Computed values

We ran HSE06 on tetragonal copper titanium germanide CuTiGe (space group I4/mmm) and found that its calculated band gap E_g is 0.00 eV.
When the (110) surface of NaO (space group Cmce) (8.6 Å film) is calculated with N12-SX, the calculated band gap E_g is 3.06 eV.
We ran PBEsol on a (110) slab of tetragonal Ti2Ru3Al intermetallic (space group P4/mmm) (8.6 Å slab) and found that its calculated band gap E_g is 0.00 eV.
When a (11-20) slab of rhombohedral MgSc4AgZn2 intermetallic (space group R-3m) (7.2 Å slab) is calculated with HSE06, the calculated band gap E_g is 0.00 eV.
When a (100) slab of tetragonal hafnium titanium bismuth antimonide Hf2Ti2BiSb (space group I4mm) (7.9 Å slab) is calculated with r2SCAN, the calculated band gap E_g is 0.00 eV.
We ran LAK on monoclinic Ga6N2P3As (space group Cm) and found that its calculated band gap E_g is 0.29 eV.
When triclinic Mg4Zn2CoNiF16 (space group P-1) is calculated with HSE06, the calculated band gap E_g is 5.29 eV.
When a (010) slab of orthorhombic LaRh6In5 intermetallic (space group Cmmm) (13.6 Å slab) is calculated with r2SCAN, the calculated band gap E_g is 0.00 eV.
When the (100) surface of CaAu2GaAl (space group P4/nmm) (4.3 Å film) is calculated with PBEsol, the calculated band gap E_g is 0.00 eV.
We ran PBEsol+D3(BJ) on SrZn2Sn2 (space group P21/m) and found that its calculated band gap E_g is 0.00 eV.
When a (110) slab of tetragonal Pt3Cu intermetallic (space group P4/mmm) (9.7 Å slab) is calculated with HISS, the calculated band gap E_g is 0.00 eV.
We ran PBEsol on the (110) surface of Li2CaI4 (space group C2/m) (17.3 Å film) and found that its calculated band gap E_g is 3.73 eV.
We ran HSE06 on tetragonal magnesium lead phosphide MgPbP2 (space group I-42d) and found that its calculated band gap E_g is 1.15 eV.
We ran LDA on hexagonal YH3O3 and found that its calculated band gap E_g is 3.89 eV.
When a (001) slab of orthorhombic Cu5Zn6 intermetallic (space group Immm) (11.3 Å slab) is calculated with HSE06, the calculated band gap E_g is 0.00 eV.
When a (110) slab of orthorhombic zirconium oxide Zr2O (space group Pnnm) (11.4 Å slab) is calculated with HSE06, the calculated band gap E_g is 0.00 eV.
When orthorhombic barium magnesium lead germanide Ba2Mg2PbGe (space group Imma) is calculated with HSE06, the calculated band gap E_g is 0.00 eV.
We ran r2SCAN on orthorhombic Nb3V2Tl intermetallic (space group Cmmm) and found that its calculated band gap E_g is 0.00 eV.
We ran HSE06 on a (110) slab of tetragonal Pd2NiAu intermetallic (space group P4/mmm) (5.9 Å slab) and found that its calculated band gap E_g is 0.00 eV.
When the (001) surface of CoGeO3 (space group C2/c) (9.9 Å film) is calculated with HSE06, the calculated band gap E_g is 3.18 eV.
We ran LDA+U on tetragonal yttrium bismuth vanadium oxide YBiV2O8 (space group I-4m2) and found that its calculated band gap E_g is 3.05 eV. Experiment gives Bi0.5Y0.5VO4 (alloy, I41/amd) a band gap of 2.7 eV (diffuse reflectance onset).
We ran HSE06 on the (101) surface of YHfCu4 (space group P4/mmm) (9.3 Å film) and found that its calculated band gap E_g is 0.00 eV.
When a (10-10) slab of hexagonal Sr3PdSn3Bi2 intermetallic (space group P-62m) (21.2 Å slab) is calculated with HSE06, the calculated band gap E_g is 0.00 eV.
We ran HSEsol+SOC on a (11-20)-oriented film of magnesium copper arsenide MgCuAs (ca. 8 Å thick, in the ordered crystal's own setting) and found that its calculated band gap E_g is 0.64 eV.
We ran HSEsol on a 2D form of monoclinic AuPS2 (space group Pm) (3-layer) and found that its calculated band gap E_g is 1.23 eV.
We ran HISS on a (110) slab of tetragonal TiTaMo2 intermetallic (space group P4mm) (4.4 Å slab) and found that its calculated band gap E_g is 0.00 eV.
We ran HSE06 on tetragonal TiMo2Ga2 intermetallic (space group P4/mbm) and found that its calculated band gap E_g is 0.00 eV.
When chalcopyrite CuBS2 is calculated with HSE06, the calculated band gap E_g is 2.83 eV. Experiment gives CuBS2 (I-42d) a band gap of 3.61 eV (powder, UV-Vis diffuse reflectance).
We ran HSE06 on monoclinic Pb4SnS2Se3 (space group Cm) and found that its calculated band gap E_g is 0.56 eV.
When a (010) slab of monoclinic silver manganese oxide AgMnO4 (space group P2_1/c) (8.3 Å slab) is calculated with PBEsol, the calculated band gap E_g is 0.85 eV.
When monoclinic calcium cadmium iodide CaCdI4 (space group C2/m) is calculated with TASK, the calculated band gap E_g is 3.64 eV.
When the (110) surface of Mn2CoSb (space group F-43m) (8.3 Å film) is calculated with HSE06, the calculated band gap E_g is 0.00 eV.